monoclinic PdNiLi$_4$As$_4$ (space group C2/m, no. 12), biaxial ε$_∥$ = +0.5%, (001) plane by LDA -> DOS within ~0.2 eV of E$_F$ 0.206 states/eV per atom, strain energy per atom 0.317 meV/atom, average in-plane stress (tensile positive) 0.626 GPa
tetragonal ordered Zn$_2$Sn$_{0.5}$Si$_{0.5}$O$_4$ (space group I$\bar{4}$, no. 82) by SevenNet-l3i5+D3(BJ) (machine-learned potential) -> V/N 12.6 Å3/atom
VTiTaHfSi8 (space group Cm, No. 8) by PBEsol -> cell parameter a 15.33 Å, b 3.546 Å, c-axis length 7.154 Å, crystallographic density D$_x$ 6.590 g/cm³, average nearest-neighbour interatomic distance 2.489 Å, β (conventional cell) 117.7 deg
orthorhombic MoHfN$_2$ (space group Pmm2, no. 25), at the lattice parameters of WMoN$_2$ by PBE -> DOS within ~0.2 eV of E$_F$ 0.071 states/eV per atom
Be2RuPt (space group #123), pressure: 8 GPa by PBEsol -> cell parameter a 2.744 Å, c-axis length 5.559 Å, crystallographic density D$_x$ 12.46 g/cm³, average nearest-neighbour interatomic distance 2.373 Å, smallest first-neighbour distance of ruthenium 2.359 Å, longest Ru bond length in the first coordination shell 2.359 Å
tetragonal NbPbSr$_2$O$_6$ (space group P4/mmm, no. 123) by r2SCAN -> formation energy -2.53 eV atom⁻¹
FeCoPtNi (space group Pmm2) by PBEsol -> formation energy -0.06 eV atom⁻¹
wurtzite indium monoarsenide (space group P6$_3$mc, no. 186) by PBEsol -> V/N 28.1 Å3/atom [experimental value: InAs (F-43m): volume 27.79 Å³/atom (diffraction)]
ZrSi2O6 (space group C2) by PBE -> V/N 16.4 Å3/atom
CaNi2P2 (space group I4/mmm), +2.4% uniaxial strain along [001] by r2SCAN -> DOS within ~0.2 eV of E$_F$ 0.435 states/eV per atom
monoclinic Nb$_3$ZrSi$_4$ (space group Pm, no. 6), P = 2 GPa by PET-MAD-S 1.6 (machine-learned potential) -> V/N 15.6 Å3/atom
trigonal SnGe$_4$C (space group P3m1, no. 156) by PET-OMat-S (machine-learned potential) -> wavenumber of the lowest-lying optical phonon at the Brillouin zone centre (negative if imaginary) 41.97 cm-1
HfTi3O8 (space group Cmmm), -1.5% biaxial strain in the (100) plane by r2SCAN -> average electron effective mass 0.86 m₀
cubic ordered Mn$_3$In$_{0.5}$Ga$_{0.5}$C (space group Fm$\bar{3}$m, no. 225), ferromagnetic configuration by PBEsol -> formation energy -0.11 eV atom⁻¹
L12 SnPt$_3$ by PBE -> DOS within ~0.2 eV of E$_F$ 0.313 states/eV per atom, ⟨v$_F$⟩ 3.140 10⁵ m/s
hexagonal titanium(IV) oxide (space group P6$_2$22, no. 180) by r2SCAN+D3(BJ) -> ε$_s$ 7.7 [experimental value: TiO2 (phase not stated): static permittivity 85 (at 1 MHz)]
WGeV (space group I4mm) by SevenNet-l3i5 (machine-learned potential) -> isotropic shear modulus μ (Hill approximation) 43.16 GPa, aggregate Young's modulus Y (VRH) 119.5 GPa, elastic constant C$_{11}$ 258.0 GPa, elastic constant C$_{12}$ 205.0 GPa, elastic constant C$_{13}$ 148.9 GPa, elastic constant C$_{33}$ 158.9 GPa
PbCl2, sheet by PBE -> cell parameter a 4.386 Å, average nearest-neighbour interatomic distance 2.940 Å, distance between the outermost atomic planes 2.989 Å
Hf2Ti2NbN5 (space group Imm2) by MACE-MPA-0 (machine-learned potential) -> formation energy -1.63 eV atom⁻¹
rhombohedral Cd$_2$NF (space group R$\bar{3}$m, no. 166), +0.5% strain applied along the [0001] axis by PBEsol -> cell parameter a 3.435 Å, c-axis length 16.61 Å, crystallographic density D$_x$ 7.568 g/cm³, average nearest-neighbour interatomic distance 2.364 Å, smallest first-neighbour distance of fluorine 2.547 Å, longest F bond length in the first coordination shell 2.547 Å
elpasolite cesium lithium lanthanum chloride (space group Fm$\bar{3}$m, no. 225) by PBE -> V/N 31.9 Å3/atom
tetragonal TaKO$_2$S (space group P4mm, no. 99) by PBEsol -> average electron effective mass 0.50 m₀
orthorhombic TaScLi$_2$ (space group Pmm2, no. 25), +0.75% strain applied along the [100] axis by PBEsol -> theoretical band gap 0.00 eV
HfTiSn2O8 (space group P3m1), +1% uniaxial strain along [0001] by MACE-MPA-0 (machine-learned potential) -> strain energy per atom 0.492 meV/atom, uniaxial stress (tension positive) 0.551 GPa